{"formula": "In2Br4ICl", "sg": "No. 8", "xc": "MACE-MPA-0+D3(BJ) (machine-learned potential)", "remark": "without LO-TO splitting", "highest-frequency Γ mode without LO–TO splitting [cm^-1]": 231}
{"formula": "SrHfP2O8", "sg": "No. 147", "xc": "DFT (PBEsol)", "remark": "without LO-TO splitting", "highest-frequency Γ mode without LO–TO splitting [cm^-1]": 1192}
{"formula": "CsBaP", "sg": "No. 129", "xc": "PET-OMat-S+D3(BJ) (machine-learned potential)", "remark": "without LO-TO splitting", "highest-frequency Γ mode without LO–TO splitting [cm^-1]": 190}
{"formula": "beta-Sn", "sg": "I41/amd", "case": "-2% biaxial strain in the (110) plane", "xc": "GFN1-xTB (tight binding)", "remark": "without LO-TO splitting", "highest-frequency Γ mode without LO–TO splitting [cm^-1]": 211, "measured": "unstrained Sn (beta-Sn, body-centred tetragonal, I41/amd): highest zone-centre phonon = 125.1 cm⁻¹ (300 K, Raman scattering)"}
{"formula": "CdSn3S4", "sg": "No. 123", "xc": "hybrid DFT (HSE06)", "remark": "without LO-TO splitting", "highest-frequency Γ mode without LO–TO splitting [cm^-1]": 245}
{"formula": "RaInO6I", "sg": "No. 149", "xc": "DFT (r2SCAN)", "remark": "without LO-TO splitting", "highest-frequency Γ mode without LO–TO splitting [cm^-1]": 690}
{"formula": "BiSF", "sg": "P3m1", "xc": "vdW-DF-cx", "remark": "without LO-TO splitting", "highest-frequency Γ mode without LO–TO splitting [cm^-1]": 296}
{"formula": "AuAgTe4", "sg": "No. 13", "xc": "DFT (PBEsol)", "remark": "without LO-TO splitting", "highest-frequency Γ mode without LO–TO splitting [cm^-1]": 169, "measured": "highest zone-centre phonon = 158 cm⁻¹ (300 K, polarized Raman)"}
{"formula": "Pb5HgSe4Te2", "sg": "P-6m2", "xc": "DFT (r2SCAN)", "remark": "without LO-TO splitting", "highest-frequency Γ mode without LO–TO splitting [cm^-1]": 162}
{"formula": "CoPtSi4", "sg": "P4/mmm", "xc": "BEEF-vdW", "remark": "without LO-TO splitting", "highest-frequency Γ mode without LO–TO splitting [cm^-1]": 388}
{"formula": "Hg2ZnSeTe2", "sg": "No. 44", "xc": "Stillinger-Weber (force field)", "remark": "without LO-TO splitting", "highest-frequency Γ mode without LO–TO splitting [cm^-1]": 292}
{"formula": "CaAg4P2", "sg": "No. 65", "case": "+1.6% equibiaxial strain in (001), other strain components zero", "xc": "DFT (PBEsol)", "remark": "without LO-TO splitting", "highest-frequency Γ mode without LO–TO splitting [cm^-1]": 367}